Q: What does r2SCAN give for KLaPt6Y in P-3m1?
A: The ΔH_f is -0.92 eV per atom.

Task: estimate the r²SCAN+U+rVV10 result for AlAsCuO5 in P21/m.
Answer: calculated band gap 2.58 eV

Task: estimate the r2SCAN result for a (100) slab of luzonite-type As4Ga3In (remark: on (100), C next to Ga, H to As).
Answer: r2SCAN CH4* dissociation barrier 1.92 eV, DFT-r2SCAN reaction barrier for CH4 dissociation starting from the free molecule and clean surface 1.86 eV, r2SCAN dissociative adsorption energy of CH4 (adjacent fragments) 0.23 eV and TS energy for CH4 bond scission calculated with the r2SCAN meta-GGA 1.86 eV

Q: What does r²SCAN+rVV10 give for AsIIn2O4 in P-1?
A: The V/N is 19.0 Å^3/atom.

Task: estimate the HSEsol result for La3O6Tl in R-3.
Answer: calculated minimum vertical gap between the valence and conduction bands 3.80 eV, calculated E_g^SOC 3.77 eV, mass per unit volume 7.04 g cm⁻³ and formation energy ΔE_cp relative to the most competing phases 36 meV atom⁻¹

Q: What does r²SCAN+U+rVV10 give for a (001) slab of CuO4V in Imma?
A: The E_vac − E_VBM is 8.00 eV.

Q: What does r2SCAN give for majindeite (Mg2Mo3O8)?
A: The total magnetic moment per atom is 0.00 μ_B/atom.

Q: What does r2SCAN give for Al2Be7Pd9 in Cmmm?
A: The total magnetic moment per atom is 0.00 μ_B/atom.

Q: What does r2SCAN give for Cu2I5V in Pm?
A: The calculated band gap is 0.00 eV.

Q: What does r²SCANh give for FO47SbSi15Ti8 in P1?
A: The ΔH_f is -3.05 eV per atom.

Task: estimate the r2SCAN result for KO7Si2Ta in P4/mbm.
Answer: total magnetic moment per atom 0.00 μ_B/atom

Task: estimate the HSE06 result for delafossite AgScO2 in R-3m.
Answer: calculated minimum vertical gap between the valence and conduction bands 4.16 eV

Q: What does r²SCAN+U give for Mo2O26W4Y5 in P-1?
A: The calculated band gap is 1.16 eV.

Q: What does r2SCAN give for Pt2YZr in Amm2?
A: The mass per unit volume is 11.58 g cm⁻³, the cohesive energy of the solid is 6.52 eV per atom and the Fermi-level density of states is 0.683 per eV per atom.

Q: What does r2SCAN give for a H_i center in Al2B8TaV in Pmma?
A: The H-induced change in net cell magnetic moment (one atom added) is 0.92 μB.

Task: estimate the HSE06 result for AsNa2Rb in Pmmn.
Answer: calculated minimum vertical gap between the valence and conduction bands 0.65 eV

Q: What does r²SCAN+rVV10 give for N2NaScSn in P63mc?
A: The V/N is 15.3 Å^3/atom.

Q: What does r2SCAN give for a (0001) slab of Hf2N8Zr5 in R-3m?
A: The work function Φ is 5.63 eV.

Task: estimate the r2SCAN result for Cu2Ge3La2 in Cmcm.
Answer: G 28 GPa and Young's modulus of elasticity 75 GPa

Task: estimate the HSE06 result for CaO4Ru in Pbcn.
Answer: calculated minimum vertical gap between the valence and conduction bands 2.16 eV

Q: What does r2SCAN give for the (101) surface of ZnIn2GeN4 in I-42m?
A: The specific surface energy is 1.94 J m-2.

In the lab, SrC2 (I4/mmm) shows a density of 3.285 g/cm³ (X-ray).
Task: estimate the r2SCAN result for tetragonal strontium carbide in I4/mmm.
Answer: mass per unit volume 3.24 g cm⁻³, formation energy ΔE_cp relative to the most competing phases 11 meV atom⁻¹ and cohesive energy of the solid 5.81 eV per atom

Task: estimate the r2SCAN result for Ru6ScSi2Ti3 in Immm.
Answer: ΔH_f -0.83 eV per atom

Task: estimate the r2SCAN result for Ir3SnTe5 in P2/m.
Answer: surface energy of the most stable facet and termination 0.60 J m-2, WF of the most easily formed facet in its most stable termination 4.85 eV and proportion of iridium on the lowest-energy crystal face as viewed from above 16 %

Task: estimate the r2SCAN result for YbV31C31H in C2/m.
Answer: mass per unit volume 6.10 g cm⁻³, cohesive energy of the solid 6.54 eV per atom and Fermi-level density of states 0.529 per eV per atom

Q: What does the study of adsorption in HSE06 (starting from r²SCAN's structures) give for the (100) surface of RuSeS in P213?
A: The E_ads(O) from HSE06 is 1.57 eV, the E_ads(S) from HSE06 is 0.78 eV and the oxygen adsorption energy minus sulfur adsorption energy with the HSE06 hybrid functional is 0.79 eV.

Task: estimate the r2SCAN result for Nb2Fe3Al3 in R-3m.
Answer: ΔH_f -0.28 eV per atom

Task: estimate the r2SCAN result for a (0001) slab of Ge3Li6Pt8Rh4Si3 in P-3m1 (remark: on the Li side of (0001), next to Li and Rh).
Answer: r2SCAN CO2* dissociation barrier 1.25 eV and TS energy for CO2 bond scission calculated with the r2SCAN meta-GGA -0.84 eV

Task: estimate the an estimate of Ce³⁺'s light (r²SCAN+U ΔSCF and a learned potential's force constants) result for γ-yttrium disilicate in P21/c.
Answer: Ce(III) luminescence Stokes shift (est.) 0.34 eV and estimated spectral width of each of the two luminescence bands of trivalent cerium at 300 K 239 meV

Task: estimate the r²SCAN+rVV10 result for a (112) slab of BiThZr in P4/nmm.
Answer: specific surface energy 1.43 J m-2

Task: estimate the r2SCAN result for Pd4V3Mo4N5 in P-6m2.
Answer: total magnetic moment per atom 0.00 μ_B/atom

Q: What does HSE06 with spin-orbit coupling give for BiLa3MgO4 in I4mm?
A: The calculated band gap is 0.29 eV.